Crystal  Symmetry  System  Theory  Remark  Volume [Å³/atom]  experiment
monoclinic Sr3WO6  C2/m, #12  -1% (010) biaxial strain  SevenNet-l3i5 (machine-learned potential)  -  15.3  -
hexagonal Pt2In  P6_3/mmc, #194  +1% (0001) biaxial strain  r2SCAN  -  17.1  -
triclinic C10H6Br2AuI4N2  P-1, #2  -  rVV10  -  18.0  -
monoclinic ordered GaI0.5Br0.5  C2/m, #12  -  rev-vdW-DF2  -  34.9  -
monoclinic HfVCo2B6  C2/m, #12  -  r2SCAN  -  8.4  -
tetragonal VRu4Ge3  I4/mmm, #139  -  GAM  -  13.5  -
monoclinic Ba3CaLa2N4  Pm, #6  P = 4.5 GPa  PET-OMAD-S (machine-learned potential)  -  22.6  -
monoclinic Ca2Au2Ag3  C2/m, #12  -  PET-MAD-S 1.6 (machine-learned potential)  -  21.7  -
Sr5SSe4  Immm  -  r2SCAN  -  30.3  -
Ba2HfOS3  Immm  -  PBEsol  -  23.6  -
CuAu-type NbIr  -  -  HSE12s  -  15.5  volume = 15.68 Å³/atom (diffraction)
tetragonal Hf7Si  I4/mmm, #139  -  MACE-MPA-0 (machine-learned potential)  -  20.8  -
Ta5Ni  P4/mmm  -  r2SCAN-L  -  17.0  -
hexagonal WNb2S6  P-6m2, #187  P = 1 GPa  GFN1-xTB (tight binding)  doubtful: it relaxed to a cell whose proportions differ from the given one's by over 8%  16.4  -
orthorhombic CsCrS2  Immm, #71  magnetic moments reversed on every other (100) plane  PBEsol  -  27.7  -
triclinic C13H16Ru  P-1, #2  P = 6 GPa  r2SCAN+D3(BJ)-ATM  -  6.8  C13H16Ru (P-1) at ambient pressure: volume = 8.54 Å³/atom (100 K, diffraction)
monoclinic Cd3MgS2Te2  Pm, #6  -  PBEsol  -  28.9  -
rhombohedral Bi2Sb2STe5  R3m, #160  -1% uniaxial deformation along [11-20]  HSE06+D3  -  31.8  -
orthorhombic BaSrSnO4  Cmc2_1, #36  -  PBEsol  -  15.6  -
orthorhombic Ca5Ga2P4  Cmce, #64  -  PBEsol  -  26.2  -
D03 Fe3Ge  -  -  MS2  -  11.5  Fe3Ge (P63/mmc): volume = 12.21 Å³/atom (diffraction)
monoclinic Fe2Pd2Ni5  C2/m, #12  +3% (010) biaxial strain  EAM (force field)  -  12.2  -
orthorhombic C3H3IO2  Cmce, #64  P = 1.5 GPa  rVV10  -  12.1  C3H3IO2 (Cmce) at ambient pressure: volume = 13.97 Å³/atom (213 K, diffraction)
orthorhombic KNbS3  Amm2, #38  -2.4% uniaxial deformation along [001]  PET-OMAD-S (machine-learned potential)  -  22.8  -